Simulation summary

AgFe in R-3m, rhombohedral, +1.6% biaxial strain in the (10-10) plane by MACE-MPA-0 (machine-learned potential) -> volume 15.4 Å³ per atom
InB3N3As in P3m1, trigonal by DFT-PBEsol -> volume 12.0 Å³ per atom
BaSnO2Cl2 in P4mm by DFT-PBEsol -> volume 19.6 Å³ per atom
ZrGeO4 in P-4m2, tetragonal by DFT (LDA) -> volume 10.2 Å³ per atom; vs experiment: ZrGeO4 (I41/a): volume = 10.41 Å³/atom (diffraction)